First-principles data

Q: What does PET-OMat-S (machine-learned potential) give for MgHf2N3I (P4/mmm)?
A: The lowest optical phonon frequency at Γ (imaginary shown as negative) is 39.32 cm-1.

Task: estimate the GGA-PBE result for the (100) GeSiO4 surface (P2_1) (13.2 Å film).
Answer: mean distance to the closest neighbouring atom 1.631 Å, slab thickness between the outermost nuclei 12.44 Å and shortest interatomic distance 1.551 Å

Q: What does LDA give for FePt2Ni (P4/mmm)?
A: The magnetization M is 1.03 μB/atom.

Q: What does PET-MAD-S 1.6 (machine-learned potential) give for SnGeSTe (Cm)?
A: The lowest optical phonon frequency at Γ (imaginary shown as negative) is 71.01 cm-1.

Q: What does HSE give for the (010) Al5InP6 surface (Cm) (11.7 Å film)?
A: The calculated smallest direct gap is 2.366 eV.

Task: estimate the GGA-PBE result for an Al atom occupying a Sn lattice site in SnSi3Ge4 (R3m) (1 in 4).
Answer: DOS near EF (about ±0.4 eV) 0.079 states/eV per atom

Q: What does revPBE+D3(BJ) give for the (10-10) indium surface (P6_3/mmc) (8.7 Å film)?
A: The work function φ is 3.84 eV.
In experiments on In (tetragonal, I4/mmm), the work function is 4.12 eV.

Task: estimate the PBE+D3(BJ) result for a neutral vacant Ga site in wurtzite gallium nitride (36-atom cell).
Answer: maximum local spin moment 0.594 μB

Q: What does GGA-PBEsol give for CuPt-type InAlP2?
A: The enthalpy of formation is -0.37 eV/atom.

Q: What does GGA-PBE give for the (11-20) GaBSb2 surface (R3m) (8.1 Å film)?
A: The γ_surf is 0.39 J m⁻².

Task: estimate the PW91 result for the (11-20) Zn5S4Se surface (R3m) (7.8 Å film).
Answer: ionization energy 6.11 eV

Q: What does GGA-PBE give for the (100) surface of Pb5S3Se2 (Imm2) (6.4 Å film)?
A: The ionization energy is 4.58 eV.

Task: estimate the GGA-PBE result for a Si atom occupying a Ga lattice site (site 2 of 6) in Ga6As5Bi (Cm) (1 in 18) (remark: doubtful).
Answer: energy of substitution 0.90 eV

Task: estimate the GGA-PBEsol result for the (0001) surface of beta-Si3N4 (P63/m) (5.8 Å film).
Answer: E_vac − E_CBM 3.92 eV
When Si3N4 (amorphous) is measured, the electron affinity is 2.1 eV.

Q: What does GGA-PBE give for Al substituting for Si in WSiC2 (P63mc) (1 in 8)?
A: The DOS near EF (about ±0.4 eV) is 0.392 states/eV per atom.

Task: estimate the r²SCAN result for a neutral P vacancy (site 2 of 4) in In5P4As (Cm) (30-atom cell, from the pure elements).
Answer: formation enthalpy 2.99 eV

Task: estimate the SevenNet-0 (machine-learned potential) result for scandium aluminate (R3c).
Answer: bulk modulus B 184 GPa
Experimentally, ScAlO3 (GdFeO3-type perovskite, Pnma) has a bulk modulus of 218 GPa (isothermal, from high-pressure compression).

Q: What does HSE06@PBE give for ferroelectric LiNbO3 (R3c)?
A: The calculated band gap is 5.45 eV.
When it is measured, the optical gap is 3.91 eV (UV absorption edge at an absorption coefficient of 20 cm-1).

Task: estimate the PBE+D3 result for Sn2S3Se (Cm).
Answer: calculated smallest direct gap 1.205 eV

Q: What does PBE+D3(BJ) give for InGaSSe (P3m1)?
A: The cell parameter a is 3.811 Å, the c lattice constant is 16.11 Å, the density is 4.845 g/cm3, the mean distance to the closest neighbouring atom is 2.510 Å and the average layer spacing d_avg is 8.055 Å.

Q: What does GGA-PBE give for a neutral Ge vacancy in a sheet of GeSe2 (36-atom cell)?
A: The distance between the outermost atomic planes is 3.157 Å, the mean outward displacement of first-shell atoms from the defect site is 0.188 Å and the maximum displacement of a host atom from its unrelaxed position is 0.195 Å.

Q: What does GGA-PBEsol give for the (11-20) R8 germanium surface (R-3) (16.0 Å film, hydrogen-capped) (remark: doubtful)?
A: The work function φ is 4.07 eV.

Q: What does GGA-PBE give for a (11-20) thin film of Ni2AsI (about 8 Å thick (on the ordered crystal's own axes), with Cl for the outermost I)?
A: The calculated band gap is 0.00 eV.

Q: What does GGA-PBEsol give for a neutral vacant Cr site in TiCrC2 (R-3m) (28-atom cell, from the pure elements)?
A: The formation enthalpy is 4.98 eV.

Task: estimate the GGA-PBEsol result for Lu4O3S3 (Pm).
Answer: ⟨dNN⟩ for Lu 2.215 Å

Task: estimate the HSEsol result for a Ge atom occupying an Al lattice site (site 3 of 4) in Al4Se3S (P3m1) (1 in 16).
Answer: calculated maximum bandgap in the neighbourhood of the Fermi energy 1.314 eV and calculated energy gap between occupied and unoccupied states 0.000 eV

Task: estimate the PET-OMat-S+D3(BJ) (machine-learned potential) result for Sb4Se3STe2 (Pm).
Answer: Hill shear modulus 16.20 GPa, VRH-averaged elastic modulus E 41.63 GPa, highest Gamma-point phonon wavenumber of the calculated cell 194.4 cm-1, alloy formation enthalpy from the R3m parent compounds Sb2Se2Te and Sb2S2Te 1.515 meV atom⁻¹ and Poisson's ratio (Voigt–Reuss–Hill average) 0.285

Q: What does HSE give for a nanosheet of Pd2Pt2Br7Cl?
A: The ionization energy is 6.92 eV.

Task: estimate the GGA-PBE result for the (10-10) wurtzite gallium arsenide surface (17.5 Å film).
Answer: mean distance to the closest neighbouring atom 2.464 Å, slab thickness between the outermost nuclei 15.72 Å and shortest interatomic distance 2.390 Å

Q: What does GGA-PBE give for Be2ZnCdSe3Te (Pmm2)?
A: The electron effective mass m* is 0.15 m0.

Q: What does GGA-PBEsol give for the (100) surface of GaAl4As5 (I-4) (13.5 Å film)?
A: The E_vac − E_CBM is 4.39 eV.

Task: estimate the revPBE result for a neutral vacant Ga site (next to 3 P and 1 Sb) in Ga3PAsSb (P3m1) (24-atom cell).
Answer: DOS near EF (about ±0.4 eV) 0.131 states/eV per atom